{"formula": "LaZnIn", "sg": "No. 186", "xc": "r2SCAN", "volume per atom [Å3/atom]": 26}
{"formula": "NiCo₄Ge₂", "sg": "No. 166", "case": "+0.75% biaxial strain in the (0001) plane", "xc": "HSE06", "calculated band gap [eV]": 0.0}
{"formula": "CeFeGe₂", "sg": "No. 63", "xc": "HSE06", "remark": "doubtful: the average over energy may be far from the value at the Fermi level itself, and can even change the other way", "density of states N(E) averaged over approximately EF ± 0.2 eV [states/eV per atom]": 0.645}
{"formula": "ZnCdH4F8", "sg": "F222", "xc": "LAK", "remark": "doubtful: it includes the strain energy of another functional's geometry", "enthalpy of formation [eV atom⁻¹]": -2.1}
{"formula": "AgNiI₄", "sg": "No. 5", "xc": "WC", "magnetization M [μB per atom]": 0.0}
{"formula": "ordered RbCuS₀.₅Te₀.₅", "sg": "No. 38", "case": "-3% uniaxial strain along [010]", "xc": "vdW-DF2", "calculated band gap [eV]": 1.5}
{"formula": "tin monoxide", "sg": "No. 87", "case": "+1.2% biaxial strain in the (100) plane", "xc": "r2SCAN+rVV10", "volume per atom [Å3/atom]": 21, "expt.": "unstrained SnO (P4/nmm): volume = 18.13 Å³/atom (296 K, diffraction)"}
{"formula": "LaAlSe₃", "sg": "No. 167", "xc": "PBEsol", "remark": "without LO-TO splitting", "ω_max(Γ) [cm-1]": 311}